compound, space group, system, theory, remark, calculated band gap [eV], measured
triclinic CrMn11P23N, P1, -, r²SCAN, -, 0.0, -
rhombohedral SrSi2S5, R-3c, -, HSE06, -, 3.8, -
AlRhBr2Cl4, C2/c, start: r²SCAN, GW (G0W0 from r2SCAN), -, 3.6, -
CaMg9Si10As20, I-4, -, DD-r2SCANH with spin-orbit coupling, -, 2.0, -
trigonal CdPa2O6, P-31m, -, HSE06, -, 4.6, -
Fe2VAl, P4/mmm, -, HSE06, -, 0.8, -
trigonal Ca10AgO2(PO4)6, P-3, -, r²SCAN, -, 0.6, -
Cu3GaAl10O18, C2/m, -, an optimally tuned hybrid with spin-orbit coupling, -, 4.7, -
rhombohedral Pb4Ho3LuO14, R-3m, start: r²SCAN, GW (G0W0 from r2SCAN), 4f levels left out, 2.4, -
trigonal Li4Mg2SiTe2, P-3m1, -, DD-r2SCANH with spin-orbit coupling, -, 1.7, -
tetragonal Li2LaAlTe4, I-42m, -, HSE06, -, 1.6, -
orthorhombic BaGe2O5, Cmce, -, HSE06, -, 4.0, -
tetragonal Cs2Rb6K6Si4Te3F24, I4mm, -, r²SCAN, -, 2.6, -
orthorhombic GeS, Pnma, -, HSE06+D3, -, 1.8, "band gap = 1.69 eV (orthorhombic layered, 80 K, optical absorption)"
monoclinic Sr3ZrSi2O9, P21/c, -, HSE06, -, 6.3, -
orthorhombic KCuHfSe3, Cmcm, -, HSE06, -, 1.2, "KCuHfSe3 (P21/m): band gap = 1.3 eV (powder, diffuse reflectance)"
monoclinic K7Tl3Hg9MoS20, C2, -, HSE06, -, 1.8, -
Hg4Zn3BeSe8, C2, -, r2SCAN+rVV10, -, 0.7, -
Sr4BeSb2Te2, Pccm, -, HSE06, -, 1.0, -
tetragonal BeCoAlO4, P4122, -, HSE06, -, 4.6, -
cubic Zn4Be3Si3O12, P-43n, -, HSE06, -, 4.5, -
orthorhombic BaAgScSe3, Cmcm, -, DD-r2SCANH with spin-orbit coupling, -, 1.9, -
triclinic LiSr15(O2)16, P1, -, r2SCAN0, -, 2.9, -
orthorhombic RaCO3, Pnma, -, HSE06, -, 6.3, -